Formula & Space group & System & Functional & Remark & Result & experiment \\
\hline
YMn2AlGe & I4mm & - & r²SCAN & - & crystal density 5.38 g cm⁻³; energy relative to competing phases 82 meV per atom; cohesive energy per atom 4.09 eV per atom; electronic density of states at the Fermi level N(E_F) 0.52 per eV per atom & - \\
Ga₂O₆TiZn & R3, no. 146 & - & r²SCAN & - & calculated bandgap 3.30 eV & - \\
Te₄Ti₂Zn & C2/m, no. 12 & - & r²SCAN & - & bulk elastic modulus 50 GPa & - \\
Al₂Ba₂Se₅ & C2/c, no. 15 & - & r²SCAN & - & magnetic moment per atom 0.00 μ_B/atom & - \\
InRhRuSb₄ & Cc, no. 9 & - & r2SCAN+rVV10 & - & crystal density 8.17 g cm⁻³; energy relative to competing phases 63 meV per atom; cohesive energy per atom 4.07 eV per atom & - \\
Ni3AlH & Pm-3m & (111) surface, no spin & r²SCAN & - & E_vac − E_F 5.00 eV & - \\
Zn & I4/mmm, no. 139 & - & r2SCAN+rVV10 & - & atomic volume 14.4 Å3/atom & Zn (P63/mmc): volume 15.21 Å³/atom (diffraction) \\
orthorhombic PdS₂ & - & - & rev-vdW-DF2 & - & magnetic moment per atom 0.00 μ_B/atom & - \\
Al₂BaO₄ & Pmmn, no. 59 & - & r²SCAN & - & atomic volume 12.4 Å3/atom & Al2BaO4 (P6322): volume 14.82 Å³/atom (diffraction) \\
Ge₅Nb₃ & C2/c, no. 15 & - & r²SCAN & - & calculated bandgap 0.00 eV & - \\
LuOsPd & P3m1, no. 156 & - & r²SCAN & - & atomic volume 17.6 Å3/atom & - \\
Co₅Ga₈ & P4/mmm, no. 123 & - & r²SCAN & not an altermagnet, but too close in energy to one to be ranked & degree of spin polarisation of a current flowing in the best direction 0.00 %; maximum altermagnetic spin splitting 0.00 eV; average AM spin splitting 0.000 eV & - \\
ordered K₀.₂₅Na₀.₇₅CrTe₂ & R3̄m, no. 166 & - & r2SCAN+rVV10 & - & magnetic moment per atom 0.75 μ_B/atom & - \\
Hf₃P₄ & P4/nmm, no. 129 & - & r2SCAN+rVV10 & - & atomic volume 17.7 Å3/atom & - \\
AlCrO4F & C2/c & - & r2SCAN+rVV10 & - & calculated smallest valence-to-conduction band separation at the same k-point 2.81 eV & - \\
LaPd₆Si₃ & Pmma, no. 51 & - & r²SCAN & - & atomic volume 16.4 Å3/atom & - \\
TiPd3Si3 & P21/m & - & r²SCAN & - & magnetic moment per atom 0.00 μ_B/atom & - \\
ScInO3 & R3c & - & r²SCAN & - & atomic volume 12.2 Å3/atom & - \\
F₅InMn & Pbam, no. 55 & - & r2SCAN+U & - & magnetic moment per atom 0.00 μ_B/atom & - \\
Ni₆Sn₆Ta₅ & Cm, no. 8 & - & r²SCAN & - & magnetic moment per atom 0.00 μ_B/atom & - \\
Au₃Bi₂Cs₃ & Cmcm, no. 63 & - & HSE & - & calculated smallest valence-to-conduction band separation at the same k-point 1.52 eV; calculated SOC-corrected band gap 1.37 eV & - \\
Al₄FeZr & Cmcm, no. 63 & - & r²SCAN & - & magnetic moment per atom 0.00 μ_B/atom & - \\
Li₃MnO₆Si & P2₁/m, no. 11 & - & HSE & - & atomic volume 9.6 Å3/atom & - \\
Cr₂NiO₆Re & R3̄, no. 148 & - & r2SCAN+U & - & crystal density 6.74 g cm⁻³; energy relative to competing phases 141 meV per atom & - \\